Compound  Symmetry  System  Functional  Atomic volume [Å^3/atom]  observed
CuCr2O4  Fd-3m  -  PBE  10.4  CuCr2O4 (I41/amd): volume 10.10 Å³/atom (293 K, diffraction)
FeInCrF₆  I4̄m2, #119  -  r2SCAN+U  14.5  -
LiMnSe₂  P6̄m2, #187  -  r²SCAN  21.7  -
Rb₂AgMnCl₆  I4/mmm, #139  -  PBE  27.4  -
BaYMn₂O₆  C2/m, #12  -  r²SCAN  11.5  BaYMn2O6 (P2): volume 11.58 Å³/atom (diffraction)
GdAl₂Si₂C₄  P3̄m1, #164  -  r²SCAN  11.6  -
rhombohedral Al₄C₃  R3̄m, #166  -  r2SCAN+rVV10  11.4  volume 11.42 Å³/atom (diffraction)
Cs2FeTiO4  Cmc21  -  r2SCAN+U  20.4  -
spinel CoFe₂O₄  -  -  r²SCAN  10.5  -
Gd₂SnS₅  Pbam, #55  -  r²SCAN  21.2  volume 20.85 Å³/atom (293 K, diffraction)
Ti₇Nb₂  P6̄2m, #189  -  r²SCAN  17.3  -
Ni₄As₃Se₅  R3, #146  -  r²SCAN  17.0  -
KCrI3  Pnma  -  PBE  36.0  -
MnI2  Ibam  -  r2SCAN+U+rVV10  39.8  -
Cu₃ScGeSe₄  P4̄3m, #215  -  r²SCAN  23.1  -
LiBaInSb₂  I4̄m2, #119  -  r²SCAN  30.3  -
Y₃Ni₂CuGa₃  P6̄2m, #189  -  r²SCAN  17.9  -
MnCl₂  Pnnm, #58  -  r2SCAN+U+rVV10  22.0  -
Y₂Au₄ZnIn  R3̄m, #166  -  r²SCAN  20.3  -
TmPt₂Sn  P6₃/mmc, #194  -  PBE  20.1  -
Ba₂B₆O₁₁  Pnn2, #34  -  r²SCAN  11.7  -
K4BeAs2  R-3m  -  r²SCAN  34.3  volume 34.33 Å³/atom (diffraction)
beta-RbCuC₂  -  -  r²SCAN  24.9  volume 24.47 Å³/atom (diffraction)
NaLuW₂O₈  I4̄, #82  -  r²SCAN  12.3  -
Cu2CdSiSe4  I-4  -  HSEsol  22.0  -
YHSe  P63/mmc  -  HSEsol  16.1  -
NaTaWO6  R3  -  r²SCAN  14.3  -
NbCrB₄  P6/mmm, #191  no spin  r²SCAN  8.3  -
CeRhPt₂  P3̄m1, #164  -  r²SCAN  17.3  -
SrP2O6  Cc  -  r²SCAN  14.1  SrP2O6 (P21/c): volume 13.76 Å³/atom (diffraction)
CsZn₄P₃  P4/mmm, #123  -  r²SCAN  21.4  volume 21.56 Å³/atom (200 K, diffraction)
KSc₂F₇  Cmmm, #65  -  PBE  14.5  -